{"formula": "Fe₄Ir", "sg": "I4/m", "case": "(001) surface plane", "xc": "r2SCAN", "work function [eV]": 3.99}
{"formula": "CuGeAsTe", "sg": "Pca21", "xc": "HSE06", "calculated least direct gap [eV]": 0.32}
{"formula": "NiO₂", "sg": "R-3m", "xc": "r2SCAN+U", "density [g/cm³]": 4.89, "energy above competing phases [meV/atom]": 144}
{"formula": "PbIF", "sg": "P4/nmm", "experiment": "volume 26.33 Å³/atom (293 K, diffraction)", "xc": "r2SCAN+rVV10", "volume [Å³ per atom]": 26.3}
{"formula": "V₃Cr₃Ge₂", "sg": "R32", "xc": "r2SCAN", "shear modulus [GPa]": 125, "Young's modulus [GPa]": 276}
{"formula": "WCo₃", "sg": "P-6m2", "case": "(20-21) surface plane", "xc": "r2SCAN", "surface energy [J/m²]": 2.09}
{"formula": "Y₂N", "sg": "R-3m", "xc": "r2SCAN", "volume [Å³ per atom]": 21.2}
{"formula": "InGa₇Sb₈", "sg": "F-43m", "case": "(331) surface plane", "xc": "r2SCAN+rVV10", "remark": "may be polar", "surface energy [J/m²]": 0.79}
{"formula": "Ti₃AlC₂", "sg": "P6₃/mmc", "xc": "r2SCAN", "volume [Å³ per atom]": 12.7}
{"formula": "Mn₆Ni₁₆As₇", "sg": "Fm-3m", "case": "(111) surface plane", "xc": "r2SCAN", "adsorption energy of O by r2SCAN [eV]": -1.27, "adsorption energy of C by r2SCAN [eV]": 1.35, "adsorption energy of C less that of O by r2SCAN [eV]": 2.617}
{"formula": "Zn3GaO4", "sg": "I-42m", "case": "(112) surface", "xc": "r2SCAN", "remark": "on the Zn3Ga side of (112), with the saddle 0.12 eV below the gas", "barrier to splitting gaseous NH3 in r2SCAN [eV]": 0.00}
{"formula": "keithconnite (Pd₂₀Te₇)", "xc": "r2SCAN", "density [g/cm³]": 10.80, "energy above competing phases [meV/atom]": 0, "cohesive energy [eV/atom]": 3.91, "states at Fermi level [per eV per atom]": 0.47}
{"formula": "AgCd2InS4", "sg": "I-42m", "xc": "HSE06", "calculated band gap [eV]": 1.77}
{"formula": "Zr₂Mn₃Ir", "sg": "R-3m", "case": "(11-26) surface plane", "xc": "r2SCAN", "surface energy [J/m²]": 2.22}
{"formula": "ScZr₂Sb", "sg": "P4₂/mmc", "case": "(111) surface plane", "xc": "r2SCAN", "work function [eV]": 3.37}
{"formula": "Ti₂AlN", "sg": "P6₃/mmc", "case": "(10-10) surface plane", "xc": "r2SCAN", "adsorption energy of H by r2SCAN [eV]": -0.88, "adsorption energy of OH by r2SCAN [eV]": -2.082, "adsorption energy of H less that of OH by r2SCAN [eV]": 1.20}